DFT results

Within DFT-HSE06, Cs3CuO (space group P63/mmc) (+0.5% uniaxial strain along [1-100]) is found to have a theoretical band gap of 2.42 eV.

Within DFT-r2SCAN, HfRhGe (space group P-62m) (-3% biaxial strain in the (0001) plane, other dimensions held) is found to have a theoretical band gap of 0.00 eV.

Within HSE06@PBE, the cesium silver fluoride CsAgF2 (space group P4/mmm) is found to have a theoretical band gap of 3.46 eV.

A nanosheet of tungsten platinum sulfide WPtS4 was studied in DFT-HSE06, where its theoretical band gap equals 0.00 eV.

Within DFT-PBEsol, alpha-gallium oxide (space group R-3c) (uniaxial strain ε = +2% along [0001]) is found to have a theoretical band gap of 2.65 eV. As measured, unstrained Ga2O3 (α, corundum, R-3c) has a band gap of 5.1 eV.

Within DFT-r2SCAN, CuAu-type NaBi (at 1 gigapascals) is found to have a theoretical band gap of 0.00 eV. In the lab, NaBi (L1_0, P4/mmm) at ambient pressure shows a band gap of 0 eV (a metal, no gap).

Within GW (G₀W₀@PBE), cubic strontium stannate (in the BaSnO3 lattice) is found to have a theoretical band gap of 2.24 eV. Measurements on unstrained SrSnO3 (Pnma) find a band gap of 3.9 eV (powder, 295 K, UV-Vis-NIR reflectance).

A nanosheet of WPCl (biaxial strain ε∥ = +2%) was studied in HSE06@PBE, where its theoretical band gap equals 1.45 eV.

the tantalum niobium vanadium nitride TaNb3VN5 (space group R3m) (at 8 gigapascals) was studied in TPSS, where its theoretical band gap equals 0.00 eV.

ordered LiTa0.5Nb0.5O3 (space group R-3) was studied in DFT-r2SCAN, where its theoretical band gap equals 3.20 eV.

Within DFT (LDA), YScGa2O6 (space group P-3m1) is found to have a theoretical band gap of 2.55 eV.

Within DFT-PBEsol, a nanosheet of SbNbTe4 (+1% in-plane uniaxial strain perpendicular to the shortest lattice vector) is found to have a theoretical band gap of 0.00 eV.

Within HSE06@PBE, K2CdSe2O6 (space group R-3m) (+1% (0001) biaxial strain, out-of-plane dimension fixed) is found to have a theoretical band gap of 4.89 eV. Experiment gives unstrained K2CdSe2O6 (R-3m) a band gap of 4.77 eV (powder, UV-vis diffuse reflectance).

ordered Ga0.75Al0.25As0.25Sb0.75 (space group P3m1) (-1% (10-10) biaxial strain) was studied in DFT-PBE, where its theoretical band gap equals 0.00 eV.

TaZrCN (space group R3m) (in the TaNbCN lattice) was studied in LDA (VWN), where its theoretical band gap equals 0.00 eV.

Cu3PAs (space group P-6m2) (at 8 gigapascals) was studied in DFT-PBEsol, where its theoretical band gap equals 0.00 eV.

α-cristobalite silica (space group P41212) was studied in PBE0@PBE, where its theoretical band gap equals 8.10 eV. In the lab, SiO2 (phase not stated) shows a band gap of 9.0 eV (300 K).

Within GW (G₀W₀@PBE), the barium lead titanium oxide BaPbTi2O6 (space group P4mm) is found to have a theoretical band gap of 3.34 eV.

Within HSE06@PBE, a nanosheet of CdSeMoO6 is found to have a theoretical band gap of 5.08 eV.

ZrHfO4 (space group P-4m2) (+2% biaxial strain in the (001) plane, other dimensions held) was studied in HSE06@PBE, where its theoretical band gap equals 5.93 eV.

Within DFT (LDA), ordered W0.5Mo0.5O3 (space group P4/mmm) (at 12 gigapascals) is found to have a theoretical band gap of 0.00 eV.

Within PBE+D3(BJ), InBN2 (space group P-4m2) is found to have a theoretical band gap of 0.77 eV.

MgZnO2 (space group Pmmn) (+2% biaxial strain in the (010) plane) was studied in HSE06@PBE, where its theoretical band gap equals 4.03 eV. In experiments on MgZnO2 (alloy, P63mc), the band gap is 4.5 eV (film).

Within DFT-PBE, Cr3In2 intermetallic (space group R-3m) is found to have a theoretical band gap of 0.00 eV.